* ordered Sn0.25Si0.75 (space group R-3m), -1.5% isotropic strain within the (0001) plane: SCAN+rVV10 calculated band gap 0.17 eV
* Ag2WS4 (silver tungsten sulfide) (space group I-42m): DD-r²SCANH calculated band gap 2.44 eV
* ScAlN2 (space group P-4m2), -1% biaxial strain in the (110) plane: GGA-PBEsol calculated band gap 2.06 eV
* AlB4N5 (space group I-4m2), uniaxial strain ∥ [110]: +1%: GW (G0W0@r²SCAN) calculated band gap 4.77 eV
* CuBS2 (space group I-42d): RS-DDH calculated band gap 2.70 eV [lab value: optical gap = 3.61 eV (at an unstated temperature, by diffuse reflectance, on a powder)]
* Ge2ZrTiO8 (space group Imm2): HISS calculated band gap 4.32 eV
* Ag2HgSnS2TeSe (space group P1): r²SCANh calculated band gap 0.54 eV
* NbW3CN3 (space group Pmm2): HSE06 hybrid DFT calculated band gap 0.00 eV
* MgPb2SSe2 (space group Cmc21): HSE06 hybrid DFT calculated band gap 1.81 eV
* In2GaTe2Se (space group P-3m1): HSE06 hybrid DFT calculated band gap 0.00 eV
* Ru-Cu-Al compound RuCu2Al4 (space group I4/mmm): GGA-PBEsol calculated band gap 0.00 eV
* HfZrSi (hafnium zirconium silicide) (space group P4/nmm): HISS calculated band gap 0.00 eV
* NiO2 (nickel oxide) (space group P63mc), (0001)-plane biaxial strain: +1.5%, cell clamped out of plane: TASK calculated band gap 1.32 eV
* ordered Al0.5Ga0.5N (space group Pmn21): HSE06 hybrid DFT calculated band gap 4.28 eV
* ordered Al0.75In0.25P0.5As0.5 (space group Pmm2): r²SCANh calculated band gap 2.12 eV
* MgZn2O3 (magnesium zinc oxide) (space group I4/mmm), +0.75% isotropic strain within the (001) plane: GGA-PBEsol calculated band gap 1.56 eV [lab value: MgZn2O3 (alloy, P63mc): band gap = 3.99 eV (film, optical transmission)]
* NiGe2 (nickel germanide) (space group Fm-3m): GW (G0W0@PBE) calculated band gap 0.00 eV
* Mo2IrNiCu2Al2 (space group P-4m2): HSE06 hybrid DFT calculated band gap 0.00 eV
* Hf-Ti-Mn-Ni compound HfTiMnNi (space group P4mm): HSE06 hybrid DFT calculated band gap 0.00 eV
* Pb3Ge2Si (space group P3m1), at the lattice parameters of Sn3Ge2Si: DFT-LDA calculated band gap 0.00 eV
* ScAuF4 (space group P4/mmm): DD-PBE0 calculated band gap 3.97 eV
* Ta-Ti-W compound TaTiW6 (space group Cmmm): DFT-LDA calculated band gap 0.00 eV
* YZnP (yttrium zinc phosphide) (space group P-6m2): HSE06 hybrid DFT calculated band gap 0.00 eV
* Na3Sr3AsSb2 (space group P-62m), at 3 GPa: DSH calculated band gap 1.99 eV